First-principles data

At the r²SCAN level, Sc2ZrNbGe2 (space group P-4m2) shows a computed E_g of 0.00 eV.

At the r²SCAN+SOC level, Cu3AsS4 (space group No. 215) ((111) in-plane biaxial strain of +3%) shows a volume of 18.8 Å^3/atom. Experimentally, unstrained Cu3AsS4 (Pmn21) has a volume of 18.27 Å³/atom (diffraction).

At the HSE level, NbAsP (space group No. 12) ([001], [010] shear strain component = +3.6%) shows an energy relative to the unstrained structure of 8.040 meV atom⁻¹ and a σ_shear of 4.238 GPa.

According to GGA-PBEsol, Zn4S2SeTe (space group No. 8) has a ΔH_f of -0.63 eV atom⁻¹.